DFT results

compound & space group & case & theory & remark & result & expt. \\
\hline
LaMnSbO$_6$ & P312 & start: r²SCAN & spin-polarised G₀W₀@r2SCAN & - & lowest empty d level relative to the conduction band minimum (G0W0 on top of r²SCAN) 0.00 eV & - \\
Hf2Ge & I4/mcm & - & r2SCAN & - & atomic volume 19 Å³/atom & - \\
ClF$_5$ & Cmc2$_1$ & - & r2SCAN+rVV10 & - & ΔE$_f$ -0.7 eV atom⁻¹ & - \\
Br3Cl & Amm2 & - & rev-vdW-DF2 & - & ΔE$_f$ -0.1 eV atom⁻¹ & - \\
YP5 & P21/m & (100) surface & r2SCAN & may be polar & surface energy 1.2 J/m2 & - \\
erbium copper sulfide Er$_4$CuS$_3$ & Cmmm & - & r2SCAN & - & compression modulus 89 GPa & - \\
Mn$_5$Ga$_3$ intermetallic & Cmmm & - & r2SCAN & - & magnetization M 0.0 μB per atom & - \\
Sm4Pt3Zn & Pmm2 & - & PBEsol+DMFT at 600 K with a fixed double counting, paramagnetic & 4f levels left out; 4f moments left out & DMFT spectral gap in the paramagnetic state 0.0 eV; mass renormalisation factor within DMFT 1.00; Sommerfeld coefficient γ per formula unit from DMFT 11.7 mJ/(mol K²); maximum root-mean-square z component of the instantaneous local moment in DMFT 0.92 Bohr magnetons; largest screened local moment along one axis from paramagnetic DMFT 0.00 Bohr magnetons & - \\
Cr2B3 & Cmcm & - & r2SCAN & - & ΔE$_f$ -0.4 eV atom⁻¹ & - \\
ordered CdTe0.25Se0.25S0.5 & I-42m, tetragonal & - & r2SCAN+rVV10 & - & ΔE$_f$ -0.7 eV atom⁻¹ & - \\
iron gallium silicide Fe$_5$Ga$_2$Si & C2/m & (001) slab & r2SCAN & - & surface energy 1.6 J/m2 & - \\
chalcopyrite CuInSe$_2$ & I$\bar{4}$2d & - & the relaxation of a second structure type (r2SCAN) & - & DFT-calculated bandgap of the α-NaFeO$_2$-type phase 0.00 eV & - \\
C36 Laves phase HfZn$_2$ (10$\bar{1}$0) & - & - & r2SCAN & - & surface energy 1.8 J/m2 & - \\
hafnium tin oxide Hf$_3$SnO$_8$ & P2 & - & HSE06 & - & calculated smallest direct gap 5.63 eV & - \\
alpha-Sr$_2$CrO$_4$ & I4/mmm & - & r2SCAN & - & calculated VBM–CBM gap 0.0 eV & Sr2CrO4 (I4/mmm): band gap = 0.3 eV (film, in-plane optical conductivity) \\
lutetium bismuth oxide LuBi$_3$O$_6$ & R$\bar{3}$ & (10$\bar{1}$0) slab & r2SCAN & perhaps lowered by a distortion & surface energy 0.4 J/m2 & - \\
iridium zinc silicide Ir$_3$Zn$_2$Si & Cmmm & (010) slab & r2SCAN & - & surface energy 1.9 J/m2 & - \\
Mg$_3$Rh$_3$Bi intermetallic & R$\bar{3}$m & (10$\bar{1}$0) slab & r2SCAN & - & surface energy 1.3 J/m2 & - \\
orthorhombic Mn$_2$B (011) & Fddd & - & r2SCAN & - & work function φ 4.1 eV & - \\
copper beryllium gallium selenide CuBeGaSe$_3$ & Cm & compare: mixture & PBEsol against the same mixture relaxed again & - & formation energy with respect to competing phases (PBEsol) 26 meV/atom & - \\
manganese arsenide Mn$_2$As & P4/nmm & - & r2SCAN & - & modulus of rigidity (G) 32 GPa; E-modulus 83 GPa & - \\
magnesium vanadium oxide Mg$_4$VO$_5$ & I4/m & - & DFT (HSE06) & - & HSE06 starting-point band gap for G0W0 3.24 eV & - \\
rubidium chromium sulfide RbCr$_3$S$_5$ & C2/m & - & r2SCAN & - & compression modulus 59 GPa & - \\
potassium molybdenum fluoride K$_2$MoF$_5$ & C2/c & - & r2SCAN+U & - & magnetization M 0.0 μB per atom & - \\
NaSbP2S6 & P21 & - & HSE06 & - & calculated VBM–CBM gap 3.0 eV & - \\
Sr$_2$O(CN$_2$) & R$\bar{3}$m & - & derived from diffusion Monte Carlo on cohesion (with LDA's fixed nodes) and from the RPA on formation and cohesion (on r2SCAN's orbitals) & - & RPA underestimation of the cohesive energy 0.24 eV atom⁻¹ & - \\
filled skutterudite LaFe$_4$As$_{12}$ & - & - & r2SCAN & - & max. atomic moment 0.37 Bohr magnetons; saturation magnetic polarisation J$_s$ 0.04 T; abs(P(E$_F$)) 97 %; energy gain of the FM state over the most stable alternative spin configuration 4 meV per magnetic atom & saturation moment per atom = 0.00353 μB (filled skutterudite) \\
Gd$_3$Pd$_4$Zn$_4$ intermetallic & Immm & (100) slab & r2SCAN & - & surface energy 1.3 J/m2 & - \\
Fe$_3$InSn$_2$ intermetallic & P6/mmm & - & r2SCAN+rVV10 & - & magnetization M 0.0 μB per atom & - \\
ScTi4N5 & C2/m & - & the RPA on the bulk modulus (on r2SCAN's orbitals) & - & RPA bulk modulus 278 GPa & - \\
Cu$_3$SiTe$_4$ & I$\bar{4}$2m & - & r2SCAN+rVV10 & - & calculated VBM–CBM gap 0.0 eV & - \\
marcasite-type FeP$_2$ & - & - & r2SCAN & - & magnetization M 0.0 μB per atom & - \\